Computed values

vdW-DF-cx predicts that Cu2CrO4 (space group C2/c) (remark: doubtful: the cells may be in different spin or electronic states, so their differences needn't come from the stated change) has a net spin moment of 0.14 Bohr magnetons per atom. PET-OMat-S (machine-learned potential) gives L10 AuCu (space group P4/mmm) (ε_biax = +1% in the (001) plane) (remark: doubtful: it relaxed to a cell whose proportions differ from the given one's by over 8%) an E(ε) − E(0) of 0.334 meV/atom and a mean biaxial stress (tension positive) of 0.334 GPa. MS2 predicts that fcc rhodium metal (under 5 GPa) has a density of states within about 0.2 eV of the Fermi energy of 1.156 states/eV per atom and a ⟨v_F⟩ of 6.544 10⁵ m/s. DFT (PBEsol) predicts that Sb₃N₅ (space group Cmcm) (uniaxially strained by +1.2% along [001]) has a calculated lowest direct bandgap of 0.296 eV. optB88-vdW gives TiPtSiP (space group P4/nmm) (remark: doubtful: it includes the strain energy of another functional's geometry) a heat of formation of -0.44 eV/atom. CHGNet 0.3.0 (machine-learned potential) predicts that rock-salt AlAs (space group Fm-3m) has a ΔE relative to the ZB phase of 198.3 meV/atom. DFT (PBEsol) predicts that SnPtS4 (space group Imma) (+4.5% shear strain between [100] and [010]) has an orientationally averaged effective hole mass (harmonic average) of 0.679 mₑ, an E(ε) − E(0) of 2.822 meV/atom and a shear stress of 0.918 GPa. DFT (PBEsol) gives MnP-type nickel monosilicide (ε_biax = -1.6% in the (010) plane) a density of states within about 0.2 eV of the Fermi energy of 0.239 states/eV per atom and a mean biaxial stress (tension positive) of -2.680 GPa. PBE+U gives MgGd₄Rh (space group F4̄3m) a lattice parameter along the a axis of 13.94 Å. Measurements on it find a = 13.808 Å (single crystal, single-crystal X-ray diffraction). r2SCAN meta-GGA gives B₃PSb₂ (space group P3m1) an orientationally averaged effective hole mass (harmonic average) of 0.220 mₑ. DFT-LDA predicts that W₂MoSi₆ (space group C222) (ε_biax = -2.4% in the (010) plane) (remark: without LO-TO splitting) has a highest Γ-point phonon frequency of 463 1/cm. DFT (PBEsol) predicts that Cs2SiF6 (space group Fm-3m) (at 2.5 GPa) has an average volume per atom of 17.4 Å^3/atom. Measurements on Cs2SiF6 (Fm-3m) at ambient pressure find a volume of 19.52 Å³/atom (diffraction). PET-OMat-S (machine-learned potential) gives V4S7Se (space group R3m) an elastic stiffness constant C44 of 30.06 GPa, a ν_H of 0.271, a longitudinal wave velocity of the polycrystalline aggregate of 4.475 km s⁻¹, a transverse sound velocity v_t of the polycrystalline aggregate of 2.506 km s⁻¹ and an elastic Debye temperature θ_D of 317.4 K. DFT (PBEsol) gives HfZrTi₂O₈ (space group Cmm2) (uniaxially strained by +0.5% along [100]) (remark: without LO-TO splitting) a highest Γ-point phonon frequency of 783 1/cm. DFT (PBE) gives Sc₃Ga₂AlN₆ (space group Cm) (ε_biax = +0.8% in the (100) plane) a conduction-band effective mass of 0.32 mₑ. DFT (PBEsol) gives Pb₂ZrGeN₄ (space group Cm) (ε_biax = -1% in the (100) plane) an orientationally averaged effective hole mass (harmonic average) of 0.747 mₑ, an E(ε) − E(0) of 1.650 meV/atom and a mean biaxial stress (tension positive) of -1.498 GPa. DFT (PBE) gives Co₅Pd₃ (space group P6̄m2) (uniaxially strained by +1% along [0001]) a net spin moment of 1.18 Bohr magnetons per atom. SevenNet-0 (machine-learned potential) predicts that Hg4SSeTe2 (space group Pm) (remark: without LO-TO splitting) has a highest Γ-point phonon frequency of 222 1/cm. DFT (PBE) gives ordered Ga₀.₅Al₁.₅O₃ (space group R3) a lattice parameter along the a axis of 4.867 Å, a c-axis length of 13.23 Å, a ρ of 4.526 g/cm^3 and an average nearest-neighbour interatomic distance of 1.886 Å. DFT (PBEsol) gives CdSnSi₂O₆ (space group C2/c) (ε_biax = +2.4% in the (001) plane) an orientationally averaged effective hole mass (harmonic average) of 1.327 mₑ, an E(ε) − E(0) of 6.693 meV/atom and a mean biaxial stress (tension positive) of 3.561 GPa. PET-OMat-S (machine-learned potential) predicts that tin arsenide (space group Fm3̄m) (in the unit cell of SnSb) has a bulk modulus B_0 of 22 GPa. GFN1-xTB (tight binding) predicts that In₂GaAlN₄ (space group Fmm2) has a total energy with respect to the I4̄-ordered phase of 17.12 meV/atom. DFT (PBEsol) gives SnGe₄C (space group P3m1) a density of states within about 0.2 eV of the Fermi energy of 0.194 states/eV per atom. BLYP predicts that cubic SrHfO3 (space group Pm-3m) (at 3 GPa) has an average volume per atom of 14.3 Å^3/atom. SevenNet-l3i5 (machine-learned potential) gives Pb₃SiO (space group Pm3̄m) a heat of formation of 0.03 eV/atom. PET-OMat-S (machine-learned potential) predicts that ordered NaCl₀.₆Br₀.₄ (space group Immm) has an arithmetic mean of the Voigt and Reuss shear moduli of 12.96 GPa, a Young's modulus E in the Hill approximation of 32.45 GPa, a ν_H of 0.252, a longitudinal wave velocity of the polycrystalline aggregate of 3.920 km s⁻¹, a transverse sound velocity v_t of the polycrystalline aggregate of 2.257 km s⁻¹ and an elastic Debye temperature θ_D of 255.6 K. vdW-DF2 predicts that CdHgCl₂Br₂ (space group P2₁/m) (uniaxially strained by -0.8% along [010]) (remark: doubtful) has an orientationally averaged effective hole mass (harmonic average) of 1.167 mₑ. PET-MAD-S 1.6 (machine-learned potential) gives HfZrSiGeO₈ (space group I4̄m2) (ε_biax = +2.4% in the (001) plane) an average volume per atom of 11.7 Å^3/atom. PBEsol+D3(BJ) gives CdHgZn₂S₄ (space group P3m1) an orientationally averaged effective hole mass (harmonic average) of 0.453 mₑ. DFT (PBEsol) predicts that CuBiNb₂O₆ (space group Pmm2) has a heat of formation of -1.84 eV/atom. RPBE predicts that Pb₂RuZrO₆ (space group I4/m) has a density of states within about 0.2 eV of the Fermi energy of 0.283 states/eV per atom, a spin polarization P close to the Fermi level of -89.78 % and a maximum spin magnetic moment on a single atom of 1.331 μB. SevenNet-l3i5 (machine-learned potential) gives RhIrNiAl (space group R3m) an average volume per atom of 13.5 Å^3/atom.